DFT results

| Crystal | Space group | Method | Volume per atom [Å³/atom] | lab value |
|---|---|---|---|---|
| Bi<sub>2</sub>O<sub>2</sub>Te | No. 139 | r2SCAN+D4 | 20.1 | - |
| Mn3Si | I4mm | DFT (r2SCAN) | 12.6 | Mn3Si (Fm-3m): volume = 11.71 Å³/atom (diffraction) |
| Tl<sub>2</sub>Ag<sub>2</sub>TiTe<sub>4</sub> | No. 132 | DFT (r2SCAN) | 32.8 | - |
| ThPt<sub>63</sub> | No. 225 | DFT (r2SCAN) | 15.5 | - |
| SrYGaGeO<sub>6</sub> | No. 7 | r2SCAN+rVV10 | 11.0 | - |
| GaVSiO5 | Pnma | DFT (r2SCAN) | 11.5 | - |
| Be<sub>3</sub>AsN | No. 221 | DFT (r2SCAN) | 9.3 | - |
| ordered AlSb<sub>0.125</sub>P<sub>0.875</sub> | No. 156 | hybrid DFT (HSE06) | 21.5 | - |
| Ti<sub>10</sub>Hg<sub>7</sub>N<sub>6</sub> | No. 160 | DFT-PBEsol | 14.2 | - |
| DyOBr | P4/nmm | DFT (r2SCAN) | 20.9 | - |
| RbLaGeO<sub>4</sub> | No. 62 | r2SCAN+rVV10 | 17.5 | - |
| InGaTe2 | P2/m | r2SCAN+rVV10 | 34.1 | - |
| LaPaO<sub>4</sub> | No. 227 | DFT (r2SCAN) | 14.1 | - |
| La3Mg3HfTaO12 | P1 | DFT (r2SCAN) | 12.5 | - |
| NaCu<sub>9</sub> | No. 147 | r2SCAN+rVV10 | 14.7 | - |
| BaScON | No. 59 | r2SCAN+rVV10 | 16.5 | - |
| PdAs<sub>2</sub> | No. 205 | r2SCAN+rVV10 | 18.1 | volume = 17.81 Å³/atom (diffraction) |
| Li<sub>4</sub>La<sub>3</sub>Ag<sub>4</sub>As<sub>6</sub> | No. 8 | DFT (r2SCAN) | 20.9 | - |
| ZnAlPS | Pna21 | DFT (r2SCAN) | 20.0 | - |
| Mg<sub>2</sub>Rh<sub>2</sub>Hg | No. 63 | DFT (r2SCAN) | 16.1 | - |
| PdPtGa<sub>2</sub>Al | No. 156 | DFT (r2SCAN) | 16.1 | - |
| Sr8Ca8Y7Ru8O45(BO3) | P1 | DFT (r2SCAN) | 13.2 | - |
| NaLaSe<sub>2</sub> | No. 12 | r2SCAN+rVV10 | 27.9 | - |
| Zn9B2N8 | P213 | DFT (r2SCAN) | 10.6 | - |